With PBEsol, we obtain for GaInO3 in R3c (remark: without LO-TO splitting) a highest optical phonon frequency at Γ of 632 1/cm.
With SevenNet-0 (machine-learned potential), we obtain for HfTa$_2$V$_4$N$_7$ in C2/m (remark: without LO-TO splitting) a highest optical phonon frequency at Γ of 538 1/cm.
With PET-OMat-S (machine-learned potential), we obtain for ThAu2Al2 in P4/nmm (+1.5% biaxial strain in the (110) plane, other dimensions held) (remark: without LO-TO splitting) a highest optical phonon frequency at Γ of 313 1/cm.
With PBE, we obtain for LiCuIn$_2$Se$_4$ in I$\bar{4}$ (-3.6% biaxial strain parallel to (001)) (remark: without LO-TO splitting) a highest optical phonon frequency at Γ of 373 1/cm.
With PET-OMat-S (machine-learned potential), we obtain for Sb$_3$Ga$_2$P$_3$As$_2$ in R3m (remark: without LO-TO splitting) a highest optical phonon frequency at Γ of 353 1/cm.
With SevenNet-0 (machine-learned potential), we obtain for ordered HfS0.5Se0.5Te in C2/m (remark: without LO-TO splitting) a highest optical phonon frequency at Γ of 249 1/cm.
With MACE-MPA-0 (machine-learned potential), we obtain for Ni$_2$PtPd in P4/mmm (remark: without LO-TO splitting) a highest optical phonon frequency at Γ of 223 1/cm.
With PBE, we obtain for CsCl-type MgPd in Pm-3m (remark: without LO-TO splitting) a highest optical phonon frequency at Γ of 235 1/cm.
Calculations on α-tungsten disilicide (uniaxial strain ε = -1% along [100]) with MACE-MPA-0 (machine-learned potential) (remark: without LO-TO splitting) yield a highest optical phonon frequency at Γ of 410 1/cm. Experiment gives WSi2 (I4/mmm) a highest zone-centre phonon of 450 cm⁻¹ (film, Raman scattering).
Calculations on GaSbAs$_2$ in R3m (at the lattice parameters of GaAlAs$_2$) with PBEsol (remark: without LO-TO splitting) yield a highest optical phonon frequency at Γ of 195 1/cm.
Calculations on Mg$_2$STe in P3m1 (-2% biaxial strain parallel to (11$\bar{2}$0)) with PBEsol (remark: without LO-TO splitting) yield a highest optical phonon frequency at Γ of 353 1/cm.
With LDA, we obtain for Pd$_3$Au in Pm$\bar{3}$m (at the lattice parameters of Cu$_3$Au) (remark: without LO-TO splitting) a highest optical phonon frequency at Γ of 330 1/cm.
Calculations on W$_2$MoSi$_6$ in C222 (+3% biaxial strain parallel to (001)) with PBE (remark: without LO-TO splitting) yield a highest optical phonon frequency at Γ of 412 1/cm.
With PBE, we obtain for NiSi2 in Fm-3m (+2.25% shear strain between [001] and [110]) (remark: without LO-TO splitting) a highest optical phonon frequency at Γ of 321 1/cm.
Calculations on PdPtSe2 in P-3m1 with PBEsol (remark: without LO-TO splitting) yield a highest optical phonon frequency at Γ of 180 1/cm.
With PET-OMat-S+D3(BJ) (machine-learned potential), we obtain for Bi$_3$TeSe$_2$ in P$\bar{3}$m1 (remark: without LO-TO splitting) a highest optical phonon frequency at Γ of 159 1/cm.